## orthorhombic NaNO2 [No. 44], applied [010]–[100] shear of +1.5%
PBEsol results
computed band gap: 2.38 eV
experiment: unstrained NaNO2 (Imm2): optical gap = 3.14 eV (293.15 K, optical absorption edge)

## Li2CN2 [I4/mmm]
HSE06@PBE results
computed band gap: 4.83 eV

## zinc-blende CdS [No. 216]
revTPSS results
computed band gap: 1.20 eV
experiment: band gap = 2.4 eV (sphalerite)

## cubic ZnS [No. 216], in the unit cell of ZnSe
PBE results
computed band gap: 1.32 eV
experiment: unstrained ZnS (F-43m): band gap = 3.7 eV (295 K, optical transmission)

## NaCl-type SrO
GW (G0W0 from PBE) results
computed band gap: 4.93 eV
experiment: band gap = 5.8 eV

## MgAl2O4 spinel, P = 3 GPa
HSE06@PBE results
computed band gap: 7.22 eV

## antifluorite K2S
WC results
computed band gap: 2.52 eV

## cubic Pb4SeS3 [No. 221]
GLLB-SC results
computed band gap: 0.81 eV

## CdZnSeTe [R3m]
PBEsol results
computed band gap: 0.00 eV

## ZnTe [F-43m], +1.6% biaxial strain in the (001) plane
GW (G0W0 from PBE) results
computed band gap: 2.11 eV
experiment: unstrained ZnTe (F-43m): band gap = 2.26 eV (298 K)

## anti-La2O3-type Mg3Sb2, P = 3 GPa
LDA results
remark: doubtful: the gap is so narrow that the bands may be crossed or inverted
computed band gap: 0.09 eV
experiment: Mg3Sb2 (hexagonal, P-3m1) at ambient pressure: band gap = 0.82 eV

## tetragonal TiTa2Al [No. 123], in the unit cell of TiW2Al
PBEsol results
computed band gap: 0.00 eV

## c-BP, +1.5% biaxial strain parallel to (001)
GW (G0W0 from PBE) results
computed band gap: 1.63 eV
experiment: unstrained BP (zinc blende, F-43m): band gap = 2.0 eV

## orthorhombic NbW [No. 67]
PBEsol results
computed band gap: 0.00 eV

## tetragonal ZrRuPtSi2 [No. 119]
PBEsol results
computed band gap: 0.00 eV

## tetragonal Zn2STe [No. 115], +3% biaxial strain parallel to (001)
LDA results
computed band gap: 0.91 eV
experiment: unstrained ZnS0.5Te0.5 (alloy): band gap = 2.36 eV

## NaCl-type CsF, P = 3 GPa
GW (G0W0 from PBE) results
computed band gap: 8.28 eV
experiment: CsF (Fm-3m) at ambient pressure: band gap = 9.8 eV (single crystal, direct)

## CdCN2 [R-3m], at 10 GPa
rev-vdW-DF2 results
computed band gap: 2.19 eV

## β-Sn [No. 141], (001) plane strained biaxially by +2.4%, remaining dimensions unchanged
WC results
computed band gap: 0.00 eV
experiment: unstrained Sn (I41/amd): band gap = 0 eV (a metal, no gap)

## rhombohedral ZnHgSeTe [No. 160]
PBE results
computed band gap: 0.00 eV

## rhombohedral perovskite LaAlO3, P = 3 GPa
SCAN results
computed band gap: 4.45 eV
experiment: LaAlO3 (R-3c) at ambient pressure: band gap = 5.6 eV (single crystal, optical measurement)

## monoclinic MgCN2 [No. 12]
HSE06@PBE results
computed band gap: 5.03 eV

## cubic Ca2Si [No. 225]
SCAN results
computed band gap: 0.79 eV
experiment: Ca2Si (Pnma): band gap = 0.9 eV (298 K, from conductivity slope or optical absorption edge, not stated which)

## zinc-blende ZnO, P = 6 GPa
PBEsol results
computed band gap: 0.67 eV
experiment: ZnO (zinc blende, F-43m) at ambient pressure: band gap = 3.27 eV